Simulation summary

At the PBEsol level, indium gallium aluminum nitride (In$_3$Ga$_2$AlN$_6$) (space group P3m1) (+1% strain applied along the [0001] axis) shows a mean transverse strain ε$_{trans}$ of -0.237 %.
According to BLYP, S3 Se1 Te1 Zn5 (space group Imm2) (-1.5% (001) biaxial strain) has a theoretical band gap of 0.99 eV.
At the PBE level, B1 Ba1 F10 P1 (space group P$\bar{6}$2m) shows a theoretical band gap of 7.28 eV.
According to WC, zirconium niobium nitride (ZrNbN$_2$) (space group I4$_1$/amd) (+2% (001) biaxial strain) has a DOS(E$_F$) of 0.464 states/eV per atom.
At the PET-MAD-S 1.6 (machine-learned potential) level, the Sr-Bi compound Sr$_4$Bi$_3$ (space group I$\bar{4}$3d) (-1.2% strain applied along the [111] axis) shows a volume per atom of 37.2 Å3/atom. When unstrained Sr4Bi3 (I-43d) is measured, the volume is 36.81 Å³/atom (diffraction).
At the PBE level, B11 TiAg (space group P4/nmm) (+1.5% (001) biaxial strain) shows an electronic density of states near the Fermi level (within about 0.2 eV) of 0.452 states/eV per atom, an E(ε) − E(0) of 3.046 meV atom⁻¹ and an average of the two in-plane principal stresses (tension taken as positive) of 1.972 GPa.
At the PBE level, cobalt sulfide (Co$_3$S$_4$) (space group Fd$\bar{3}$m) (-2% (001) biaxial strain) shows a volume per atom of 14.0 Å3/atom. In the lab, unstrained Co3S4 (Fd-3m) shows a volume of 14.91 Å³/atom (diffraction).
According to HSEsol, strontium ruthenium iron oxide (Sr$_2$RuFeO$_6$) (space group P4/mmm) (+1.5% strain applied along the [110] axis) has a total magnetic moment per atom of 0.75 Bohr magnetons per atom.
At the PET-OMat-S (machine-learned potential) level, RbSr3AsSe2 (space group P4/mmm) shows a volume per atom of 37.7 Å3/atom.
According to rev-vdW-DF2, B1 Ga1 S2 (space group P$\bar{6}$m2) (+1.2% (0001) biaxial strain) has an E(ε) − E(0) of 3.049 meV atom⁻¹ and an average of the two in-plane principal stresses (tension taken as positive) of 2.409 GPa.
According to PBEsol, L12 Ni$_3$Ge has a ΔH$_f$ of -0.34 eV atom⁻¹. Experiment gives it a formation enthalpy of -117 kJ/mol.
According to HSE06@PBE, In2Al3P5 (space group Imm2) has a theoretical direct band gap of 1.942 eV.
At the LDA level, Ge2 Sc2 Se5 (space group P$\bar{3}$m1) shows an electron effective mass m* of 0.23 m_e.
At the PBEsol level, a sheet of WMoS2Se2 (+1.6% biaxial strain in its plane) (remark: doubtful) shows a valence band maximum below the vacuum level of 5.30 eV.
At the PET-OMAD-S (machine-learned potential) level, PtCoSe2 (space group R-3m) shows an isotropic shear modulus μ (Hill approximation) of 21.80 GPa, an isotropic Young's modulus in the Voigt–Reuss–Hill (VRH) scheme of 61.25 GPa, a C11 of 96.41 GPa, a C12 of 82.48 GPa, a C13 of 100.3 GPa and a C33 of 376.9 GPa.
At the LAK level, Sn2GeSi (space group P3m1) (+1.5% biaxial strain in the (0001) plane) shows a volume per atom of 30.2 Å3/atom.
At the PBEsol level, lanthanum platinum silicide (La$_2$PtSi$_6$) (space group Amm2) (-0.8% (001) biaxial strain) shows an electronic density of states near the Fermi level (within about 0.2 eV) of 0.356 states/eV per atom, an E(ε) − E(0) of 1.420 meV atom⁻¹ and an average of the two in-plane principal stresses (tension taken as positive) of -1.432 GPa.
At the MACE-MPA-0 (machine-learned potential) level, barium strontium zirconium oxide (BaSrZr$_2$O$_6$) (space group Cmcm) (-1.6% (001) biaxial strain) shows an E(ε) − E(0) of 6.632 meV atom⁻¹ and an average of the two in-plane principal stresses (tension taken as positive) of -4.487 GPa.
According to PBE, Cu1 Ni1 Se1 Te1 (space group R3m) has an electronic density of states near the Fermi level (within about 0.2 eV) of 0.587 states/eV per atom and a Fermi velocity averaged over the Fermi surface of 5.329 10⁵ m/s.
At the PET-OMat-S (machine-learned potential) level, molybdenum platinum silicide (MoPt$_2$Si$_3$) (space group Pmc2$_1$) (-2.25% strain applied along the [001] axis) shows a volume per atom of 14.8 Å3/atom. In the lab, unstrained MoPt2Si3 (Pmc21) shows a volume of 14.57 Å³/atom (293 K, diffraction).
According to PBE, zirconium titanium nitride (Zr$_5$TiN$_6$) (space group C2/m) (remark: doubtful: it includes the strain energy of another functional's geometry) has a ΔH$_f$ of -1.72 eV atom⁻¹.
According to PBEsol, the Ni-Hg compound NiHg$_4$ (space group Im$\bar{3}$m) (pressure: 1.5 GPa) has a volume per atom of 21.4 Å3/atom.
According to PBE+U, Cr1 Mn2 O7 P1 (space group Cm) has a lattice parameter a of 6.316 angstrom, a b of 8.686 angstrom, a c of 4.893 angstrom and a conventional unit-cell parameter β of 101.0 degrees.
At the HSE06+D3(BJ) level, InS (space group P63/mmc) (remark: doubtful: it includes the strain energy of another functional's geometry) shows a relative total energy (P$\bar{6}$m2 phase taken as zero) of 1.78 meV atom⁻¹.
According to PET-MAD-S 1.6 (machine-learned potential), C1 Ge1 Si10 (space group Cm) (remark: without LO-TO splitting) has a top zone-centre optical mode of 670 cm⁻¹.
At the Tersoff (force field) level, O2 Si1 (space group Ima2) (+1.5% strain applied along the [100] axis) shows an E(ε) − E(0) of 0.540 meV atom⁻¹ and a uniaxial stress (tension positive) of 0.637 GPa.
At the r²SCAN level, Bi1 Cl1 Te1 (space group P6$_3$mc) (remark: doubtful: it includes the strain energy of another functional's geometry) shows a ΔH$_f$ of -0.68 eV atom⁻¹. Experiment gives it a formation enthalpy of -165 kJ/mol (give or take 0.023, at 298 K, from vapour pressures).
According to r²SCAN, Ge1 O2 (space group I$\bar{4}$m2) (remark: doubtful: it includes the strain energy of another functional's geometry) has a ΔH$_f$ of -1.72 eV atom⁻¹. In experiments on Ge1 O2 (phase not stated), the formation enthalpy is -580 kJ/mol (298 K).
At the PET-OMAD-S (machine-learned potential) level, C1 Si1 (space group P6$_3$/mmc) shows a C44 of 88.18 GPa.
According to PBE, Nb3WO8 (space group C2/m) (+0.75% uniaxial strain along [010]) has a volume per atom of 11.8 Å3/atom.
At the PBE level, cobalt manganese oxide (Co$_6$MnO$_8$) (space group Fm$\bar{3}$m) (remark: not the ground state) shows an electronic density of states near the Fermi level (within about 0.4 eV) of 0.964 states/eV per atom, a DOS spin polarization near E$_F$ of -60.22 % and a largest single-site spin moment (m$_{max}$) of 2.670 μB.
According to PET-OMAD-S (machine-learned potential), CsKAgScCl6 (space group F-43m) has a volume per atom of 27.0 Å3/atom.